Simulation summary

1. Ca3Zn2Ge4 (C2/m), (110) surface, 11.7 Å film: HSE06 computed bandgap energy 0.00 eV
2. YAlO3(010) surface (Pmc21), 11.3 Å thick film: HSE06 computed bandgap energy 5.15 eV
3. SnGe5Se3TeS2 (Cm): optB86b-vdW computed bandgap energy 0.15 eV
4. MgYScAl(110) surface (F-43m), 10.0 Å thick film: HSE06 computed bandgap energy 0.00 eV
5. SnGe2SiSe8 (P2): PBEsol computed bandgap energy 1.39 eV
6. Y3Mg2Ga (C2/m): LDA computed bandgap energy 0.00 eV
7. CeIr2Sn2 (P4/nmm), (100) surface, 4.4 Å film: HISS computed bandgap energy 0.00 eV
8. SrZn2Al5 (Immm), (100) surface, 10.4 Å film: PBEsol computed bandgap energy 0.00 eV
9. TiV3(100) surface (P4/nmm), 6.0 Å thick film: PBEsol computed bandgap energy 0.00 eV
10. Ga2PAs, slab model of the (0001) surface, ≈13-Å-thick layer: HSE06 computed bandgap energy 0.00 eV
11. Cs3Rb2CuSb2 (R-3m): HSE06 computed bandgap energy 1.52 eV
12. Cd3Zn2Se5 (Cm): r2SCAN computed bandgap energy 1.24 eV [experiment: Cd0.6Zn0.4Se (alloy, hexagonal wurtzite, P63mc): band gap 2.2 eV (film, 300 K, optical transmission)]
13. TaWReS6 (Cm), two-dimensional structure, 1 monolayer: r2SCAN computed bandgap energy 1.37 eV
14. MgSc2B6, (10-10) film, about 14 Å thick ({11-20} on the underlying hexagonal axes): optB88-vdW computed bandgap energy 0.00 eV
15. NbW4 (C2/m), (100) surface, 19.4 Å film: HSE06 computed bandgap energy 0.00 eV
16. Pt10InGa5 (P2/m): HSE06 computed bandgap energy 0.00 eV
17. La4PSb2As (Cmmm): HSE06 computed bandgap energy 0.00 eV
18. LiNaPb2Br4Cl2 (P1): TASK computed bandgap energy 4.65 eV
19. Zn2SnGeAs4(100) surface (I-4), 14.4 Å thick film: HSE06 computed bandgap energy 0.87 eV
20. Sr2RuCuZn6 (C2/m): HSE06 computed bandgap energy 0.00 eV
21. CdTiTeO6 (P312): r2SCAN+D3(BJ)-ATM computed bandgap energy 2.64 eV
22. SnSSe (P63mc), two-dimensional structure, N = 2 layers: PBE0@PBE computed bandgap energy 2.11 eV [experiment: SnSSe (alloy, P-3m1): band gap 1.59 eV (nanostructure, diffuse reflectance)]
23. gamma-MnO2 (C2/m): HSE06 (remark: not the ground state) computed bandgap energy 2.38 eV [experiment: MnO2 (P42/mnm): band gap 0.26 eV (powder)]
24. Mg2TiAu3(110) surface (P4/mmm), 8.9 Å thick film: PBEsol+DMFT computed bandgap energy 0.00 eV